Crystal, Space group, Case, Functional, Remark, Result, measured
ErAuCu4, F-43m, "(001) biaxial strain, ε = -1.2%", rMS-RPBEl, -, calculated band gap 0.0 eV, -
aluminum monoselenide, R-3m, constrained to the AlTe lattice, r²SCANh, -, calculated smallest direct gap 1.511 eV, -
SrAgRhH6, F-43m, on the lattice of CaAgRhH6, r2SCAN, -, mean distance to the nearest neighbour 1.834 Å; mean distance from the Sr site to its 12 nearest neighbours 2.481 Å, -
In4GaPAs4, Imm2, -, PET-OMat-S (machine-learned potential), -, shear modulus (Hill average) 28.25 GPa; Young's modulus (Hill average) 71.84 GPa; Poisson's ratio (Hill average) 0.271; Vickers hardness (empirical estimate) 4.266 GPa; longitudinal speed of sound in a polycrystal 4.185 km/s; transverse speed of sound in a polycrystal 2.344 km/s, -
2H-tantalum ditelluride, -, -, HSE06, -, density of states within about 0.2 eV of the Fermi level 0.699 states/eV per atom, -
Li2SnGeS4, I-42m, -, DD-r²SCANH, -, calculated smallest direct gap 2.688 eV, -
hcp iron, -, "(11-20) biaxial strain, ε = -1.5%", r²SCAN+rVV10, -, "density of states within about 0.2 eV of the Fermi level 1.115 states/eV per atom; mean Fermi velocity 3.922 10⁵ m/s; energy relative to the unstrained cell 9.526 meV/atom; mean in-plane stress, positive in tension -10.67 GPa", -
YRuIr, Imma, "(001) biaxial strain, ε = -1.5%", PBEsol, -, lowest optical phonon at the zone centre (negative if imaginary) 77.10 cm⁻¹, -
InAl2P2Sb, Cm, -, LDA, -, shear modulus (Hill average) 36.72 GPa; Young's modulus (Hill average) 94.11 GPa; Poisson's ratio (Hill average) 0.281; Vickers hardness (empirical estimate) 5.545 GPa; longitudinal speed of sound in a polycrystal 5.446 km/s, -
1T-PdS2, P-3m1, -, HSE06+D3(BJ), -, volume 16 Å³/atom, PdS2 (Pbca): volume 18.99 Å³/atom (diffraction)
Ga2AlPN2, P3m1, -, mTASK, -, calculated band gap 0.0 eV, -
In5AlP4Sb2, P3m1, under uniaxial strain of -1.5% in the [1-100] direction, r²SCAN+D3(BJ)-ATM+SOC, -, volume 27 Å³/atom, -
In2TiF6, C2/m, -, PET-MAD-S 1.6 (machine-learned potential), without LO-TO splitting, top optical phonon 582 cm-1, -
Al2Si2O7, C2/m, -, HSE06, -, calculated band gap 7.3 eV, -
HfO2, Pmn21, +2.25% shear strain between [100] and [010], PBEsol, -, calculated band gap 3.7 eV, unstrained HfO2 (phase not stated): band gap 5.68 eV (approximate value)
Na3LiSe2, P-4m2, -, r²SCAN0, -, calculated smallest direct gap 4.251 eV, -
CIn4Cl6O, R3m, -, rVV10, -, energy of formation -0.9 eV/atom, -
B2PSb, P-4m2, -, PBEsol, without LO-TO splitting, top optical phonon 702 cm-1, -
BBr3, P63/m, -, rVV10, -, calculated band gap 3.4 eV, -
Zr3As4, I-43d, -, HISS, -, density of states within about 0.4 eV of the Fermi level 0.116 states/eV per atom, -
ScZrTi2P2, I4mm, -, PET-OMat-S (machine-learned potential), -, shear modulus (Hill average) 86.57 GPa; Young's modulus (Hill average) 213.2 GPa; elastic constant C11 206.6 GPa; elastic constant C12 106.8 GPa; elastic constant C13 73.59 GPa; elastic constant C33 271.8 GPa, -
CdGa4P4Se, R3m, -, r2SCAN, -, volume 22 Å³/atom, -
TiMoSi, P4/nmm, -, PET-OMat-S (machine-learned potential), -, volume 16 Å³/atom, -
InGa2N2As, P3m1, pressurized to 15 GPa, vdW-DF-cx, -, density of states within about 0.2 eV of the Fermi level 0.089 states/eV per atom, -